* CdZnSe2 in P-4m2, start: r²SCAN: GW (G0W0 from r²SCAN) theoretical band gap 2.2 eV; vs experiment: CdZnSe2 (alloy, F-43m): band gap = 2.1 eV (experimental value quoted from Adachi's 2009 compilation)